DFT results

We ran HSE06 hybrid DFT on TlSr₂AsI₂ (space group P-6m2, #187) (+2.25% biaxial strain parallel to (0001), zero out-of-plane strain) and found that its theoretical Eg^dir is 1.177 eV.
We ran SevenNet-0 (machine-learned potential) on TaWMo2N2 (space group P21/m) (-3% uniaxial strain along [100]) and found that its mean atomic volume is 12.3 Å3/atom.
We ran GGA-PBE on Dy4Ni9Si5 (space group R-3m) and found that its cell length a is 5.173 Å and its c lattice constant is 33.70 Å.
We ran GGA-PBE on CuSnZn2O4 (space group C2/m) and found that its shortest Sn nearest-neighbour distance is 2.125 Å and its longest Sn–neighbour distance in the first coordination sphere is 2.135 Å.
We ran GFN1-xTB (tight binding) on Ge₅C₃ (space group P-43m, #215) (remark: without LO-TO splitting) and found that its highest phonon wavenumber at q = 0 (without LO–TO splitting) is 513 cm⁻¹.
We ran GGA-PBEsol on C15 Ir₂Y (biaxially strained by -1.5% in the (001) plane) and found that its mean atomic volume is 17.3 Å3/atom. Experimentally, unstrained Ir2Y (Fd-3m) has a volume of 17.75 Å³/atom (diffraction).
We ran r2SCAN meta-GGA on wurtzite magnesium telluride (space group P6₃mc, #186) and found that its theoretical energy gap is 3.18 eV. Measurements on it find a band gap of 3.49 eV (β, wurtzite, direct).
We ran PET-MAD-S 1.6 (machine-learned potential) on ordered In₀.₅Ga₀.₅As (space group P3m1, #156) (biaxially strained by -1.5% in the (11-20) plane) and found that its total energy per atom referenced to zero strain is 4.327 meV/atom and its average of the two in-plane principal stresses (tension taken as positive) is -1.829 GPa.
When YFeCu (space group Imma) is calculated with GGA-PBE, the cell length a is 5.071 Å, the b-axis length is 5.166 Å, the c lattice constant is 7.546 Å, the density ρ is 7.000 g/cm3, the mean nearest-neighbour (NN) spacing is 2.702 Å and the shortest Y nearest-neighbour distance is 2.988 Å.
When InGa3Al2N6 (space group Cm) (-2% uniaxial strain along [100]) is calculated with MACE-MPA-0 (machine-learned potential), the total energy per atom referenced to zero strain is 3.821 meV/atom and the stress along the uniaxial loading direction (positive for tension) is -5.077 GPa.
When α-potassium bifluoride is calculated with GW (G0W0@PBE), the theoretical energy gap is 11.23 eV.
When ordered Hg₀.₅Zn₀.₅Te (space group P6₃mc, #186) is calculated with Stillinger-Weber (force field), the c44 is 13.70 GPa, the Poisson's ratio (Hill) is 0.341, the polycrystalline longitudinal sound velocity is 3.179 km s⁻¹, the polycrystalline transverse sound velocity is 1.562 km s⁻¹ and the elastic Debye temperature θD is 166.4 K.
When ordered In₀.₈Ga₀.₂As (space group R3m, #160) is calculated with PET-MAD-S 1.6 (machine-learned potential), the mean atomic volume is 27.3 Å3/atom.
When FeB-type titanium monosilicide (space group Pnma, #62) is calculated with MACE-MPA-0 (machine-learned potential), the frequency of the lowest Γ-point optical mode (negative values denote imaginary frequencies) is 136.8 cm⁻¹.
When HgMg₂O₃ (space group P-3m1, #164) is calculated with HSE06@PBE, the theoretical energy gap is 2.04 eV.
We ran revTPSS on C15 Co₂Ti and found that its electronic density of states near the Fermi level (within about 0.2 eV) is 1.341 states/eV per atom.
We ran PET-OMat-S (machine-learned potential) on Al₂IrLi (space group Fm-3m, #225) and found that its B0 is 135 GPa.
We ran DFT-LDA on ordered Ba₀.₅Sr₀.₅HfO₃ (space group P4/mmm, #123) and found that its mean atomic volume is 13.7 Å3/atom.
When hexagonal zinc selenide is calculated with GGA-PBEsol, the VRH shear modulus G is 28.18 GPa, the polycrystalline Young's modulus (Hill) is 73.87 GPa, the c11 is 104.9 GPa, the c12 is 49.81 GPa and the c13 is 37.99 GPa. Experimentally, ZnSe (F-43m) has a shear modulus of 29.1 GPa and a Young's modulus of 70.3 GPa (polycrystal, CVD).
We ran PBE+D4 on InAlSb2 (space group I-42d) (+2% biaxial strain in the (001) plane) (remark: without LO-TO splitting) and found that its highest phonon wavenumber at q = 0 (without LO–TO splitting) is 301 cm⁻¹.
When Mg2PBr (space group R3m) is calculated with GLLB-SC (remark: doubtful), the harmonic mean of the directional hole effective masses is 0.581 m0.
We ran GGA-PBE on AlGa₂P₂As (space group P3m1, #156) (remark: doubtful) and found that its mean high-frequency relative permittivity is 10.66 and its mean long-wavelength refractive index is 3.265.
We ran PET-OMat-S+D3(BJ) (machine-learned potential) on Hf3ZrS7Se (space group Cm) (remark: without LO-TO splitting) and found that its highest phonon wavenumber at q = 0 (without LO–TO splitting) is 337 cm⁻¹.
When Ti₅NbC₂N₂ (space group C2, #5) is calculated with SCAN, the electronic density of states near the Fermi level (within about 0.2 eV) is 0.584 states/eV per atom.